{"formula": "CoZn3N", "sg": "P4/mmm", "case": "uniaxial [001] strain of -2%", "xc": "r2SCAN", "lattice parameter a [Å]": 4.173, "c-axis length [Å]": 3.555, "density [g/cm3]": 7.217, "mean nearest-neighbour distance [Å]": 2.094, "shortest Co–neighbor distance in the first coordination shell [Å]": 1.777, "longest Co–neighbour distance in the first coordination sphere [Å]": 1.777}
{"formula": "ScTe", "sg": "P63/mmc", "case": "+1.6% isotropic strain within the (0001) plane", "measured": "unstrained ScTe (P63/mmc): a = 4.097, c = 13.602 Å (293 K, diffraction); unstrained ScTe (hexagonal, P63/mmc): density = 5.65 g/cm³ (298 K)", "xc": "r2SCAN", "lattice parameter a [Å]": 4.197, "c-axis length [Å]": 13.53, "density [g/cm3]": 5.553, "mean nearest-neighbour distance [Å]": 2.933, "shortest Te–neighbor distance in the first coordination shell [Å]": 2.910, "longest Te–neighbour distance in the first coordination sphere [Å]": 3.001}
{"formula": "GeO2", "sg": "I41/amd", "measured": "GeO2 (phase not stated): density = 4.228 g/cm³ (298 K)", "xc": "r2SCAN", "lattice parameter a [Å]": 3.709, "c-axis length [Å]": 9.062, "density [g/cm3]": 5.575, "mean nearest-neighbour distance [Å]": 1.876}
{"formula": "Ge4SSeTe2", "sg": "R3m", "case": "at 3 GPa", "xc": "r2SCAN", "lattice parameter a [Å]": 3.983, "c-axis length [Å]": 40.52, "density [g/cm3]": 5.877, "mean nearest-neighbour distance [Å]": 2.688, "shortest Ge–neighbor distance in the first coordination shell [Å]": 2.572, "longest Ge–neighbour distance in the first coordination sphere [Å]": 3.122}
{"formula": "Zn2Ni6N", "sg": "Fm-3m", "xc": "r2SCAN", "lattice parameter a [Å]": 7.231, "density [g/cm3]": 8.730, "mean nearest-neighbour distance [Å]": 2.007}
{"formula": "TaNbV4", "sg": "F-43m", "xc": "r2SCAN", "lattice parameter a [Å]": 7.113, "density [g/cm3]": 8.815, "mean nearest-neighbour distance [Å]": 2.659}
{"formula": "Ag4LuLa3O4", "sg": "I4mm", "xc": "r2SCAN", "lattice parameter a [Å]": 5.621, "c-axis length [Å]": 15.43, "density [g/cm3]": 7.405, "mean nearest-neighbour distance [Å]": 2.475}
{"formula": "KSeAsS", "sg": "Cc", "xc": "PBEsol", "lattice parameter a [Å]": 14.43, "cell length b [Å]": 6.223, "c-axis length [Å]": 6.061, "density [g/cm3]": 3.013, "mean nearest-neighbour distance [Å]": 2.475, "interaxial angle β in the conventional cell [deg]": 114.2}